First-principles data

Calculations on β-tin Si (I41/amd) with DFT (r2SCAN) yield a cell volume per atom of 15.3 Å^3/atom. Measurements on Si (Fd-3m) find a volume of 20.02 Å³/atom (300 K, diffraction). With PET-OMat-S (machine-learned potential), we obtain for Li2ZnTiH8 (P-1) (remark: doubtful: it relaxed to a cell whose proportions differ from the given one's by over 8%; without LO-TO splitting) a highest Γ-point phonon frequency of 1827 1/cm. With hybrid DFT (HSE06), we obtain for GaIn2LuO6 (P-6m2) (cell parameters taken from ScIn2GaO6) a computed bandgap of 3.35 eV. With PET-OMAD-S (machine-learned potential), we obtain for LaAgW2O8 (silver lanthanum tungstate) (C2/m) (under biaxial strain of -2% in the (001) plane) an energy relative to the unstrained structure of 3.023 meV/atom and a mean biaxial stress (tension positive) of -1.524 GPa. Calculations on In3GaSe3S (P3m1) (+1.5% biaxial strain in the (0001) plane, other dimensions held) with HSE06@PBE yield a computed lowest direct band-gap energy E_dir of 0.852 eV. With MACE-MPA-0 (machine-learned potential), we obtain for rock-salt silver(I) chloride (under biaxial strain of +2.4% in the (111) plane) an energy relative to the unstrained structure of 2.478 meV/atom and a mean biaxial stress (tension positive) of 0.764 GPa. Calculations on TaNb6C7 (R-3m) (+3% uniaxial strain along [11-20], other dimensions held) with DFT-PBE yield a mean density of states in a window of roughly ±0.4 eV centred on E_F of 0.383 states/eV per atom, an energy relative to the unstrained structure of 16.53 meV/atom and a uniaxial stress σ (positive in tension) of 15.21 GPa. With HSE06@PBE, we obtain for AlGaN2 (P3m1) (under uniaxial strain of -1.5% in the [11-20] direction) a computed lowest direct band-gap energy E_dir of 4.364 eV. Calculations on orthorhombic silicon diselenide (under biaxial strain of +3% in the (100) plane) with r2SCAN+D3(BJ) (remark: without LO-TO splitting) yield a highest Γ-point phonon frequency of 497 1/cm. Experimentally, unstrained SiSe2 (bulk chain structure of edge-sharing tetrahedra, Ibam) has a highest zone-centre phonon of 515 cm⁻¹ (Raman). With DFT (LDA), we obtain for MoTe4W (P-3m1) (under biaxial strain of +1.6% in the (0001) plane) a computed lowest direct band-gap energy E_dir of 0.785 eV. Calculations on AlInSb2 (P3m1) with DFT-PBE yield a lattice parameter a of 4.531 Å, a cell length c of 7.467 Å, a mass per unit volume of 4.819 g/cm³, an average distance from each atom to its closest neighbor of 2.744 Å, a shortest center-to-vertex distance in the Al coordination polyhedron of 2.703 Å and a maximum first-shell bond length around aluminum of 2.747 Å. Calculations on ZrTiGe2 (Amm2) with PW91 yield a mean density of states in a window of roughly ±0.2 eV centred on E_F of 0.408 states/eV per atom. Calculations on BN2Ni (P-3m1) (pressurized to 8 GPa) with rev-vdW-DF2 yield a cell volume per atom of 8.6 Å^3/atom. With RPBE, we obtain for rock-salt YBi (Fm-3m) (remark: without LO-TO splitting) a highest Γ-point phonon frequency of 132 1/cm. Calculations on InN (indium(III) nitride) (P6_3/mmc) with AM05 yield a cell volume per atom of 13.2 Å^3/atom. In the lab, InN (P63mc) shows a volume of 15.39 Å³/atom (diffraction). With DFT-PBEsol, we obtain for GeO6Sc2Ti (R3) (under biaxial strain of +2% in the (0001) plane) an electron effective mass of 2.54 mₑ. Calculations on Li2O6WZr (R3) with PET-OMat-S+D3(BJ) (machine-learned potential) yield a Voigt–Reuss–Hill shear modulus of 77.52 GPa, a Hill-averaged Young's modulus of 192.2 GPa, a stiffness matrix element C11 of 216.0 GPa, a stiffness matrix element C12 of 53.60 GPa, a stiffness matrix element C13 of 84.77 GPa and a stiffness matrix element C33 of 234.8 GPa. Calculations on BaO6SrTi2 (P4/mmm) with PBE+U yield a computed lowest direct band-gap energy E_dir of 2.656 eV. Experimentally, BaO6SrTi2 (alloy, Pm-3m) has a smallest direct gap of 3.96 eV (film, optical transmittance). Calculations on AlN8Sc5Y2 (P4/mmm) with PET-MAD-S 1.6 (machine-learned potential) yield a cell volume per atom of 11.9 Å^3/atom. With DFT (r2SCAN), we obtain for Al2Ba3Sn2 (Immm) (under biaxial strain of +0.8% in the (001) plane) a maximum first-shell bond length around aluminum of 2.779 Å and a strain along the (001) plane normal of -0.458 %. Calculations on Au2B2Ni2Rh (Pbam) with DFT-PBE yield a cell volume per atom of 12.4 Å^3/atom. With PBE+U, we obtain for ClGdO3Se (Pnma) a formation energy from the elements of -2.46 eV/atom. Calculations on a sheet of Bi2SeTe2 with MS2 yield a CBM depth below vacuum of 4.53 eV. Calculations on HfO7Sr3Ti (I4mm) (under biaxial strain of +2% in the (110) plane) with DFT (r2SCAN) yield a computed lowest direct band-gap energy E_dir of 2.516 eV. With DFT-PBEsol, we obtain for Cd3In (Immm) a maximum first-shell bond length around indium of 3.231 Å. Calculations on CeLaO3 (P3m1) (under biaxial strain of +2.4% in the (0001) plane) with CHGNet 0.3.0 (machine-learned potential) yield a cell volume per atom of 16.3 Å^3/atom. Calculations on hcp scandium with MACE-MPA-0 (machine-learned potential) yield a cell volume per atom of 24.3 Å^3/atom. Experiment gives it a volume of 25.00 Å³/atom (diffraction). With DFT-PBEsol, we obtain for Co3Ru (P-6m2) a formation energy from the elements of 0.11 eV/atom. Calculations on ReS4W (P-6m2) (pressurized to 3 GPa) with DFT (LDA) yield a computed bandgap of 0.00 eV. With DFT (r2SCAN), we obtain for SnSi5C4Ge2 (Cm) (+1.5% biaxial strain in the (010) plane) a mean density of states in a window of roughly ±0.4 eV centred on E_F of 0.093 states/eV per atom, an energy relative to the unstrained structure of 6.488 meV/atom and a mean biaxial stress (tension positive) of 4.624 GPa. With DFT (LDA), we obtain for AlGe2SbTe5 (P3m1) (ordered P3m1 structure with 30% unlike-atom pairs) (remark: doubtful: it includes the strain energy of another functional's geometry) a total energy with respect to the P3m1 configuration with 20% unlike-atom pairs of 7.105 meV/atom. Calculations on WHfSi2 (Pmc21) with DFT-PBEsol yield a formation energy from the elements of -0.40 eV/atom.